crystal	space group	experiment	theory	remark	top zone-centre optical mode [cm⁻¹]
C₄Cl₃CoO₄Pb	No. 146	-	LDA+U	without LO-TO splitting	2119
Al₄P₃As	No. 160	-	LDA	without LO-TO splitting	463
Zr₄FeCu₃	No. 123	-	EAM (force field)	without LO-TO splitting	228
BaAgLiSe₂	No. 67	-	PBEsol	without LO-TO splitting	546
Cu2MnF6	C2/m	-	PBEsol	without LO-TO splitting	445
Y₂MnPt₃Si₄	No. 115	-	HSE06	without LO-TO splitting	400
Ti₂MoNi	No. 123	-	PBEsol	without LO-TO splitting	309
C₆H₈O₂	No. 15	-	rVV10	without LO-TO splitting	3109
Pb₃ZnSe₄	No. 166	-	PET-OMAD-S (machine-learned potential)	without LO-TO splitting	166
PInO3	Pnma	-	SevenNet-l3i5 (machine-learned potential)	without LO-TO splitting	796
MoV2Ge	Ama2	-	PET-OMat-S (machine-learned potential)	without LO-TO splitting	271
Na₂SO₄-III	-	Na2SO4 (thenardite, Fddd): highest zone-centre phonon 1154 cm⁻¹ (Raman spectroscopy)	PBEsol	without LO-TO splitting	1150
Ac₂SeTeCl₂	No. 164	-	PBEsol	without LO-TO splitting	255
Hf2FeCd	P4/mmm	-	PET-OMat-S (machine-learned potential)	without LO-TO splitting	161
V2NbCo3	P4/mmm	-	PBEsol	without LO-TO splitting	294
TiAu₂	No. 191	-	MACE-MPA-0 (machine-learned potential)	without LO-TO splitting	178
VZnCd₂Sn₃	No. 12	-	PBEsol	not the ground state; without LO-TO splitting	205
Pb₃SeTe₂	No. 139	-	WC	without LO-TO splitting	118
Cs₂SCl₄Br₂	No. 139	-	PET-OMat-S (machine-learned potential)	without LO-TO splitting	324
Re₅Si	No. 65	-	SevenNet-l3i5 (machine-learned potential)	without LO-TO splitting	244
NiAg₂Cu₄	No. 160	-	EAM (force field)	without LO-TO splitting	261
ScRuZn5	P4/mmm	-	PBEsol	without LO-TO splitting	272
Mg₂Zn₅Se₂Te₅	No. 160	-	PET-OMat-S (machine-learned potential)	without LO-TO splitting	305
Hg₃S₂Se	No. 160	-	PBEsol	without LO-TO splitting	269